DFT results

Li₂Si₄O₉ (space group P4₂)
functional: r2SCAN+rVV10
cell volume per atom: 12 A^3/atom

PbSb₂O₆ (space group P3̄1m)
functional: HSE06
cell volume per atom: 15 A^3/atom
experiment: volume = 14.54 Å³/atom (diffraction)

α-HC(NH₂)₂SnI₃ (space group Amm2)
functional: r2SCAN+rVV10
cell volume per atom: 21 A^3/atom
experiment: volume = 21.13 Å³/atom (340 K, diffraction)

Ba₃GeBr₂ (space group P3̄m1)
functional: r2SCAN+rVV10
cell volume per atom: 34 A^3/atom

Hf₂InC MAX phase (space group P6₃/mmc)
functional: r2SCAN+rVV10
cell volume per atom: 17 A^3/atom

In₃Pb₄ (space group R3̄m)
functional: LDA
cell volume per atom: 27 A^3/atom

Li4TeO5 (space group P-1)
functional: r2SCAN
cell volume per atom: 9 A^3/atom
experiment: volume = 9.12 Å³/atom (diffraction)

Lu3In2Ga7O18 (space group Cm)
functional: r2SCAN
cell volume per atom: 12 A^3/atom

PtPb₄ (space group P4/mcc)
functional: r2SCAN+rVV10
cell volume per atom: 28 A^3/atom
experiment: PtPb4 (P4/nbm): volume = 26.55 Å³/atom (diffraction)

SrCd₂In (space group I4/mcm)
functional: r2SCAN
cell volume per atom: 28 A^3/atom

TcRh3 (space group P-3m1)
functional: r2SCAN
cell volume per atom: 14 A^3/atom

CsNbI₆ (space group F4̄3m)
functional: r2SCAN+rVV10
cell volume per atom: 46 A^3/atom